{"formula": "tetragonal In1 Pt2 U2", "sg": "#127", "xc": "r2SCAN", "largest atomic moment [μB]": 2.17, "magnetisation [T]": 0.00, "size of the spin polarisation at Fermi level [%]": 0.0}
{"formula": "orthorhombic Na1 S2 Sb1", "sg": "#62", "xc": "PBE", "volume [Å³ per atom]": 26, "expt.": "Na1 S2 Sb1 (P-1): volume 23.95 Å³/atom (diffraction)"}
{"formula": "Sr2MgMn2Bi2O2", "sg": "I4/mmm", "xc": "r2SCAN", "formation energy [eV per atom]": -1.5}
{"formula": "orthorhombic Cd2 Cs1 Cu1 Se3", "sg": "#40", "xc": "HSE06", "magnetic moment [μB per atom]": 0.0}
{"formula": "CoMnS2", "sg": "Pna21", "xc": "r2SCAN+rVV10", "magnetic moment [μB per atom]": 0.5}
{"formula": "hexagonal Ag1 Nb1 S2", "sg": "#194", "xc": "r2SCAN", "formation energy [eV per atom]": -0.9}
{"formula": "orthorhombic Ba1 Cu2 P3 Si1", "sg": "#40", "case": "nonmagnetic calculation", "xc": "r2SCAN", "formation energy [eV per atom]": -0.6}
{"formula": "CsTlSe2", "sg": "I4/mcm", "xc": "r2SCAN+rVV10", "density [g/cm³]": 6.16, "energy above competing phases [meV/atom]": 11, "cohesive energy [eV/atom]": 2.97}
{"formula": "monoclinic Fe3 Li2 O8 Ru1", "sg": "#9", "xc": "HSE06", "calculated least direct gap [eV]": 2.12, "density [g/cm³]": 4.76}
{"formula": "orthorhombic Al3 Co2 La1", "sg": "#63", "xc": "r2SCAN", "volume [Å³ per atom]": 17}
{"formula": "orthorhombic Bi2 Ir1", "sg": "#58", "xc": "PBEsol", "magnetic moment [μB per atom]": 0.0}
{"formula": "monoclinic Mg1 O6 P2", "sg": "#5", "xc": "r2SCAN", "magnetic moment [μB per atom]": 0.0}